DFT results

| crystal | symmetry | case | method | remark | result | experimental value |
|---|---|---|---|---|---|---|
| Si4 Ti1 Zr1 | Amm2 | biaxially strained by -3.6% in the (100) plane | MACE-MPA-0 (machine-learned potential) | - | E_strained − E_unstrained 34.67 meV atom⁻¹; mean in-plane stress (negative in compression) -10.63 GPa | - |
| B5 N8 Sb3 | P3m1 | - | DFT (LDA) | - | DOS within ~0.4 eV of EF 0.073 states/eV per atom | - |
| α-quartz SiO2 | P3121 | - | revPBE | doubtful | direction-averaged hole mass mh (harmonic mean) 3.381 mₑ | - |
| Ag1 C2 K1 Mo2 | P-6m2 | under uniaxial strain of +1.5% in the [0001] direction, other dimensions fixed | DFT-PBE | - | avg. NN distance rNN 2.334 Å; shortest K nearest-neighbour distance 2.936 Å; maximum first-shell bond length around potassium 3.156 Å | - |
| Rb2PbCdCl6 | P4/mmm | on the lattice of Cs2PbCdCl6 | DFT-PBEsol | - | avg. NN distance rNN 2.843 Å; mean bond length between the Rb site and its 12 nearest neighbours 3.845 Å | - |
| Sn3V2O8 | - | sheet, +1.2% biaxial strain in its plane | DFT-PBEsol | - | electron effective mass 1.23 mₑ | - |
| Mo1 Nb1 | Cmmm | - | DFT (LDA) | - | average volume per atom 15.9 A^3/atom | - |
| iron carbide | Pnma | biaxially strained by +1.5% in the (100) plane | DFT-PBEsol | - | near-EF spin polarization -10.39 %; largest local spin magnetic moment μ_spin 1.803 μB | - |
| B1 lanthanum antimonide | - | biaxially strained by +0.5% in the (001) plane | DFT-PBEsol | without LO-TO splitting | maximum zone-center phonon frequency (no LO-TO splitting) 133 cm^-1 | - |
| KLiTa2O6 | R3 | +3% uniaxial strain along [0001] | DFT-PBEsol | - | lattice parameter along the a axis 5.514 Å; lattice constant c 14.31 Å; crystallographic density Dx 6.664 g/cm3; avg. NN distance rNN 2.011 Å; shortest Ta nearest-neighbour distance 1.909 Å; maximum first-shell bond length around tantalum 2.108 Å | - |
| Ge2 Ni1 Pt3 Si2 | Pm | - | DFT-PBE | - | DOS within ~0.2 eV of EF 0.277 states/eV per atom | - |
| Mo2 W5 | Fmmm | - | SevenNet-0 (machine-learned potential) | - | average volume per atom 16.2 A^3/atom | - |
| Ag1 I1 O4 | I-42m | biaxially strained by +2.4% in the (001) plane | PET-OMAD-S+D3(BJ) (machine-learned potential) | - | E_strained − E_unstrained 4.110 meV atom⁻¹; mean in-plane stress (negative in compression) 1.732 GPa | - |
| TiGeSiO6 | P2 | -3% biaxial strain in the (001) plane, other dimensions held | DFT (r2SCAN) | doubtful | direction-averaged hole mass mh (harmonic mean) 2.541 mₑ; E_strained − E_unstrained 23.51 meV atom⁻¹ | - |
| Cl6 K5 Rb1 | C2/m | biaxially strained by +0.75% in the (100) plane | PBE+D3 | - | electron effective mass 0.46 mₑ | - |
| Co3 Mn1 Pb1 Si3 | R3 | - | DFT (LDA) | - | net spin moment 0.24 μ_B/atom | - |
| Ni7 Pd1 | Pmmm | - | SevenNet-0 (machine-learned potential) | - | min. optical phonon freq. at Γ (imag. as negative) 68.08 cm^-1 | - |
| Ga1 In1 Se2 | - | 2D slab, biaxially strained in plane by -0.75% | optB86b-vdW | - | E_strained − E_unstrained 0.965 meV atom⁻¹; average in-plane stress σ2D (+ tensile, − compressive) -0.596 N/m | - |
| Ge1 S1 Sb2 Te3 | - | 2D slab, uniaxial ΔL/L0 = +3% along the in-plane direction orthogonal to a shortest lattice vector | HSE03 | - | calculated lowest direct bandgap 0.472 eV | - |
| B2 In4 P3 Sb3 | P3m1 | - | PET-OMAD-S (machine-learned potential) | - | incompressibility 65 GPa | - |
| BP | Fm-3m | - | DFT-PBEsol | - | average volume per atom 9.9 A^3/atom | BP (F-43m): volume 11.77 Å³/atom (diffraction) |
| Ga3 Ge2 In1 S8 | C222 | - | DFT (r2SCAN) | doubtful: it includes the strain energy of another functional's geometry | enthalpy of formation -0.39 eV per atom | - |
| 1T-NbTe2 | P-3m1 | +2.25% shear strain between [1-100] and [0001] | PBE+D3(BJ) | without LO-TO splitting | maximum zone-center phonon frequency (no LO-TO splitting) 259 cm^-1 | unstrained NbTe2 (monoclinic distorted 1T, C2/m): highest zone-centre phonon 254.1 cm⁻¹ (Raman spectroscopy) |
| Co9 Ir1 Rh2 | P-62m | - | DFT-PBE | - | near-EF spin polarization -33.75 %; largest local spin magnetic moment μ_spin 1.771 μB | - |